{"compound": "rhombohedral Li4Cu3NiO7F", "space_group": "R3m", "method": "r2SCAN+U", "density [g/cm³]": 4.89, "energy above competing phases [meV/atom]": 99}
{"compound": "YAuRu2O6", "space_group": "Cm", "method": "r2SCAN", "density [g/cm³]": 7.59, "energy above competing phases [meV/atom]": 167, "cohesive energy [eV/atom]": 5.29, "states at Fermi level [per eV per atom]": 0.38}
{"compound": "tetragonal Pb2F3", "space_group": "P4/mmm", "method": "r2SCAN+rVV10", "formation energy [eV per atom]": -2.3}
{"compound": "MgCu2Sb2", "space_group": "P-4m2", "method": "r2SCAN+rVV10", "volume [Å³ per atom]": 22}
{"compound": "cubic Fe2RhGe", "space_group": "F-43m", "method": "r2SCAN", "shear modulus [GPa]": 63, "Young's modulus [GPa]": 169}
{"compound": "monoclinic Lu2VMnC3(31-1) surface", "space_group": "Cm", "method": "r2SCAN", "surface energy [J/m²]": 1.5}
{"compound": "trigonal ZnAlN", "space_group": "P3m1", "method": "r2SCAN", "formation energy [eV per atom]": -0.9}
{"compound": "Ba4Mn6BiSbAs6", "space_group": "P4mm", "method": "r2SCAN", "shear modulus [GPa]": 24, "Young's modulus [GPa]": 61}
{"compound": "K2Nb3SbO11", "space_group": "C2/c", "method": "r2SCAN", "net magnetic moment [μB per atom]": 0.0}
{"compound": "monoclinic Ga2Sn2O3", "space_group": "P2/m", "method": "r2SCAN+rVV10", "formation energy [eV per atom]": -1.4}
{"compound": "monoclinic Ta3O4N", "space_group": "C2/m", "method": "r2SCAN", "net magnetic moment [μB per atom]": 0.1}
{"compound": "monoclinic Fe2W3O12", "space_group": "Pc", "method": "r2SCAN+U", "magnetisation with spins free to turn [T]": 0.00, "net moment per magnetic atom with spins free to turn [μB]": 0.00}
{"compound": "rhombohedral Ba4CaGe", "space_group": "R-3m", "method": "r2SCAN", "density [g/cm³]": 3.25, "cohesive energy [eV/atom]": 2.50, "states at Fermi level [per eV per atom]": 0.67}
{"compound": "rhombohedral Ba4TiIr2O12", "space_group": "R-3m", "method": "HSE06", "calculated least direct gap [eV]": 1.88}
{"compound": "rhombohedral Y2Fe3Ru(02-21) surface", "space_group": "R-3m", "method": "PBEsol", "surface energy [J/m²]": 1.9}
{"compound": "tetragonal Sr2TiGeO6", "space_group": "I4_1/amd", "method": "r2SCAN", "volume [Å³ per atom]": 11}
{"compound": "triclinic In2TeSe5", "space_group": "P1", "method": "r2SCAN+rVV10", "calculated least direct gap [eV]": 0.69}
{"compound": "CaPdAs", "space_group": "Pnma", "method": "r2SCAN", "net magnetic moment [μB per atom]": 0.0}
{"compound": "monoclinic CuB2O4", "space_group": "Pc", "method": "r2SCAN+U", "shear modulus [GPa]": 114, "Young's modulus [GPa]": 286}
{"compound": "NiSc2SbO6", "space_group": "P-1", "method": "r2SCAN+U+rVV10", "largest atomic moment [μB]": 1.70, "magnetisation [T]": 0.00, "lead of parallel spins over the best other order [meV per magnetic atom]": -8}
{"compound": "monoclinic CoZn2Si", "space_group": "P2_1", "method": "r2SCAN", "volume [Å³ per atom]": 12}
{"compound": "monoclinic Mg2Sc2O5", "space_group": "Cm", "method": "r2SCAN", "density [g/cm³]": 3.56, "energy above competing phases [meV/atom]": 69, "cohesive energy [eV/atom]": 6.25}
{"compound": "orthorhombic Bi2Se3", "space_group": "Pnma", "system": "no spin", "method": "r2SCAN+rVV10", "volume [Å³ per atom]": 28, "lab value": "Bi2Se3 (Pnma): volume 28.11 Å³/atom (diffraction)"}
{"compound": "Ti3C2", "space_group": "C2/m", "method": "r2SCAN", "net magnetic moment [μB per atom]": 0.0}